Crystal; Symmetry; System; Method; Result; experimental value
NiAs-type ScTe; P63/mmc; -; PBEsol; "lattice constant a 4.042 Å; lattice constant c 6.939 Å; density 5.836 g/cm³; mean distance to the nearest neighbour 2.908 Å; shortest distance from Te to its first shell of neighbours 2.908 Å; longest distance from Te to its first shell of neighbours 2.908 Å"; a = 4.12, c = 6.748 Å (NiAs type), density 5.65 g/cm³ (hexagonal, 298 K)
antifluorite Li2S; Fm-3m, no. 225; -1% strain applied along the [111] axis; PBEsol; "lattice constant a 5.643 Å; density 1.698 g/cm³; mean distance to the nearest neighbour 2.430 Å; shortest distance from Li to its first shell of neighbours 2.430 Å; longest distance from Li to its first shell of neighbours 2.448 Å; mean transverse strain 0.188 %"; "unstrained Li2S (antifluorite, Fm-3m): a = 5.708 Å; unstrained Li2S (fluorite, Fm-3m): density 1.63 g/cm³ (X-ray)"
2H-Ag; -; at a pressure of 4.5 GPa; PBEsol; "lattice constant a 2.819 Å; lattice constant c 4.681 Å; density 11.12 g/cm³; mean distance to the nearest neighbour 2.819 Å; shortest distance from Ag to its first shell of neighbours 2.819 Å; longest distance from Ag to its first shell of neighbours 2.851 Å"; "Ag (Fm-3m) at ambient pressure: density 10.49 g/cm³ (at STP); Ag (P63/mmc) at ambient pressure: a = 2.93, c = 4.79 Å (diffraction)"
KLiTe; P4/nmm; -; PBEsol; "lattice constant a 4.779 Å; lattice constant c 7.651 Å; density 3.301 g/cm³; mean distance to the nearest neighbour 3.058 Å"; a = 4.839, c = 7.717 Å (diffraction)
antifluorite Rb2S; Fm-3m; at 4 GPa; PBEsol; "lattice constant a 7.276 Å; density 3.501 g/cm³; mean distance to the nearest neighbour 3.150 Å; shortest distance from S to its first shell of neighbours 3.150 Å; longest distance from S to its first shell of neighbours 3.150 Å; change in volume -14.69 %"; Rb2S (Fm-3m) at ambient pressure: a = 7.65 Å, density 2.913 g/cm³
Au; Fm-3m; -; PBEsol; "lattice constant a 4.082 Å; density 19.24 g/cm³; mean distance to the nearest neighbour 2.886 Å"; a = 4.079 Å (298 K), density 19.3 g/cm³ (native gold)
fluorite CeO2; -; at a pressure of 4 GPa; PBEsol; "lattice constant a 5.362 Å; density 7.414 g/cm³; mean distance to the nearest neighbour 2.322 Å; shortest distance from Ce to its first shell of neighbours 2.322 Å; longest distance from Ce to its first shell of neighbours 2.322 Å; change in volume -1.958 %"; "CeO2 (Fm-3m) at ambient pressure: density 7.13 g/cm³ (298 K); CeO2 (fluorite, Fm-3m) at ambient pressure: a = 5.411 Å (powder, after six TPR/OSC redox cycles, XRD)"
NiB; Cmcm, no. 63; -; PBEsol; "lattice constant a 2.893 Å; lattice constant b 7.304 Å; lattice constant c 2.968 Å; density 7.361 g/cm³; mean distance to the nearest neighbour 1.934 Å; shortest distance from Ni to its first shell of neighbours 2.082 Å"; a = 2.93 Å (oC8, on the paper's own axes), density 7.17 g/cm³ (orthorhombic, theoretical density)
Heusler AlPd2Hf; -; -; PBEsol; "lattice constant a 6.347 Å; density 10.87 g/cm³; mean distance to the nearest neighbour 2.748 Å"; a = 6.376 Å (L2_1 Heusler, polycrystal, powder XRD)
φ-In2Ag; -; -; PBEsol; "lattice constant a 6.791 Å; lattice constant c 5.667 Å; density 8.578 g/cm³; mean distance to the nearest neighbour 2.900 Å"; a = 6.883, c = 5.615 Å (CuAl2 type)
Al2ScN3; P3m1, no. 156; -; PBEsol; "lattice constant a 3.192 Å; lattice constant c 7.947 Å; density 3.337 g/cm³; mean distance to the nearest neighbour 1.925 Å; shortest distance from N to its first shell of neighbours 1.894 Å; longest distance from N to its first shell of neighbours 2.126 Å"; -
Ni2B; I4/mcm, no. 140; -; PBEsol; "lattice constant a 4.919 Å; lattice constant c 4.210 Å; density 8.360 g/cm³; mean distance to the nearest neighbour 2.108 Å"; a = 4.991, c = 4.247 Å (XRD), density 7.9 g/cm³ (298 K)